PBEsol run on tetragonal intermetallic CsSrBi (P4/nmm), under 1 GPa pressure finished: volume = 45.6 Å³/atom
r2SCAN run on monoclinic Al4As6BiGa4Sb (Pm) finished: theoretical band gap = 0.00 eV
r2SCAN+rVV10 run on hexagonal Mg2Ni (P6222), +1.5% shear strain between [11-20] and [1-100] finished: density of states within about 0.4 eV of the Fermi level = 0.477 states/eV per atom
PBEsol run on Mg2Cd4Se4TeS (Cm), on the lattice of Mg2Zn4Se4TeS finished: mean distance to the nearest neighbour = 2.477 Å, mean distance from the Cd site to its 4 nearest neighbours = 2.576 Å
PBEsol run on Al2W2O7 (C2/m) finished: lowest optical phonon at the zone centre (negative if imaginary) = -177.8 cm⁻¹
PBEsol run on Ce3Ni2B2N3 (I4/mmm) finished: volume = 12.5 Å³/atom; vs lab value: volume 13.01 Å³/atom (diffraction)
MACE-MPA-0 (machine-learned potential) run on Be4OsGe (F-43m) finished: shear modulus (Hill average) = 108.1 GPa, Young's modulus (Hill average) = 290.0 GPa, elastic constant C11 = 485.2 GPa, elastic constant C12 = 215.6 GPa, elastic constant C44 = 93.17 GPa, Poisson's ratio (Hill average) = 0.342
r2SCAN run on rhombohedral BiLaSbY (R3m), uniaxial [11-20] strain of +1% finished: theoretical band gap = 0.00 eV
PBEsol run on rhombohedral AlGa4N2P3 (R3m) finished: volume = 16.3 Å³/atom
PET-OMAD-S (machine-learned potential) run on tetragonal cadmium mercury zinc selenide (Cd2Hg2ZnSe5) (I-4m2), uniaxial [001] strain of -2% finished: energy relative to the unstrained cell = 0.877 meV/atom, uniaxial stress, positive in tension = -0.502 GPa
r2SCAN+rVV10 run on monoclinic iridium lead telluride (IrPbTe4) (P2/m) finished: energy of formation = -0.22 eV/atom
r2SCAN run on monoclinic intermetallic MoRu2 (C2/m) finished: shortest distance from Ru to its first shell of neighbours = 2.620 Å, longest distance from Ru to its first shell of neighbours = 2.785 Å